Computed values

Ti2Al3 (P4/m) was studied in DFT (PBEsol), where its electronic density of states near the Fermi level (within about 0.4 eV) equals 0.620 states/eV per atom.
Within r2SCAN meta-GGA, HfPd₆In (P4/mmm, no. 123) is found to have a unit-cell edge length a of 3.992 Å, a unit-cell parameter c of 7.978 Å, a ρ of 12.17 g cm⁻³, an average nearest-neighbour interatomic distance of 2.802 Å and a Hf–neighbour distance averaged over the 12 closest atoms of 2.805 Å.
ordered In₀.₆Al₀.₄P₀.₆Sb₀.₄ (R3m, no. 160) was studied in PET-OMat-S+D3(BJ) (machine-learned potential), where its K0 equals 58 GPa.
La₂IrRh₂Hg (C2/m, no. 12) was studied in PBEsol+DMFT, where its maximum PM-phase persistent d-shell moment equals 0.058 μB and its largest instantaneous d-electron local moment equals 1.203 μB.
Within PET-OMat-S+D3(BJ) (machine-learned potential), a sheet of CdPSe2S (C2/m) (1 layer) is found to have a formation enthalpy of -0.3 eV atom⁻¹.
Mo2SSeTe2 (Cm) was studied in r2SCAN meta-GGA, where its orientationally averaged effective hole mass (harmonic average) equals 1.352 m_e.
A Ga atom occupying an Al lattice site in BaAl (R-3m, no. 166) (1 of 14 replaced) was studied in DFT (PBEsol), where its ΔE_sub equals -0.5 eV.
Experimentally, Zn2NBr (Pna21) has a band gap of 3.28 eV. Within rev-vdW-DF2, Zn₂NBr (Pna2₁, no. 33) is found to have a calculated max. energy gap near EF of 2.068 eV and a calculated HOMO-LUMO gap of 2.068 eV.
Within SevenNet-0 (machine-learned potential), FePd2Cu (P4/mmm) (remark: doubtful: it relaxed to a cell whose proportions differ from the given one's by over 8%) is found to have a formation enthalpy of -0.1 eV atom⁻¹.
Ca2Ni2Zn (Immm) was studied in rev-vdW-DF2, where its electronic density of states near the Fermi level (within about 0.4 eV) equals 0.541 states/eV per atom.
Within HSE06+D3, an atomically thin sheet of ordered ScSBr₀.₅I₀.₅ (Pmm2, no. 25) (2 monolayers) is found to have a calculated Eg of 2.8 eV.
Within r2SCAN+rVV10, the (100) facet of BaCaCdAs₂ (Cmc2₁, no. 36) (4.4 Å thick film) is found to have an E_surf of 0.9 J/m².